We ran LDA on Hf2NbCr2N5 (space group R3m) (-1% biaxial strain in the (0001) plane) and found that its volume is 9.7 Å³/atom.
When NbP (space group I41md) (-1% biaxial strain in the (001) plane) is calculated with GGA-PBEsol, the volume is 15.4 Å³/atom.
We ran PET-MAD-S 1.6 (machine-learned potential) on SnSi4C5 (space group I-4m2) and found that its volume is 11.4 Å³/atom.
We ran GGA-PBEsol on B1 lead selenide (+0.8% uniaxial strain along [110]) and found that its volume is 28.5 Å³/atom. As measured, unstrained PbSe (Fm-3m) has a volume of 28.45 Å³/atom (120 K, diffraction).
We ran SCAN on In2AsSb (space group P-4m2) and found that its volume is 31.2 Å³/atom.
We ran PET-OMAD-S+D3(BJ) (machine-learned potential) on Sn2SSe3 (space group Pm) and found that its volume is 22.8 Å³/atom.
We ran GGA-PBE on ScCo4Si (space group P-6m2) and found that its volume is 13.0 Å³/atom.
When InGa4P2As3 (space group R3m) is calculated with revPBE+D3(BJ), the volume is 22.6 Å³/atom.
We ran GGA-PBEsol on Al5NAs4 (space group R3m) and found that its volume is 20.2 Å³/atom.
We ran PET-OMat-S+D3(BJ) (machine-learned potential) on AuSi2N3 (space group Cmc21) (-1.2% biaxial strain in the (100) plane) and found that its volume is 10.9 Å³/atom.
We ran r²SCAN on ScAlN2 (space group R-3m) (R-3m order with 38% unlike pairs) and found that its volume is 9.8 Å³/atom.
We ran r²SCAN on fluorite-type lanthanum dihydride (space group Fm-3m) and found that its volume is 15.1 Å³/atom. Experimentally, it has a volume of 15.17 Å³/atom (diffraction).
We ran rev-vdW-DF2 on Hf2TiSe4Te2 (space group P3m1) (+1.6% biaxial strain in the (0001) plane) and found that its volume is 26.8 Å³/atom.
When GeNiSi (space group F-43m) is calculated with GGA-PBE, the volume is 14.7 Å³/atom.
We ran r²SCAN on Y2Zr2O5Se2 (space group I4/mmm) (at 4 GPa) and found that its volume is 16.9 Å³/atom.
When GaAl2 (space group I4/mmm) (at 7.5 GPa) is calculated with GGA-PBE, the volume is 15.5 Å³/atom.
We ran SevenNet-l3i5 (machine-learned potential) on Cu2FeGeSe4 (space group I-42m) and found that its volume is 22.2 Å³/atom.
We ran MACE-MPA-0+D3(BJ) (machine-learned potential) on Mo3WS5Se3 (space group P3m1) (-1.6% biaxial strain in the (0001) plane) and found that its volume is 18.2 Å³/atom.
We ran GGA-PBEsol on AgP2 (space group P21/c) (+2% biaxial strain in the (001) plane) and found that its volume is 18.6 Å³/atom. Experimentally, unstrained AgP2 (P21/c) has a volume of 18.76 Å³/atom (diffraction).
When CuPt-ordered InAlP2 (space group R3m) (at 2 GPa) is calculated with MACE-MPA-0 (machine-learned potential), the volume is 23.0 Å³/atom.
When IrNiSi2 (space group Pmn21) is calculated with GGA-PBEsol, the volume is 13.1 Å³/atom.
When HfTi3Si2Ge2 (space group Pm) (at 1.5 GPa) is calculated with GGA-PBEsol, the volume is 15.5 Å³/atom.
When Rh2Co3Al5 (space group P-6m2) is calculated with GGA-PBE, the volume is 14.0 Å³/atom.
We ran GGA-PBEsol on Hf4CAs4 (space group I4/mmm) and found that its volume is 25.2 Å³/atom.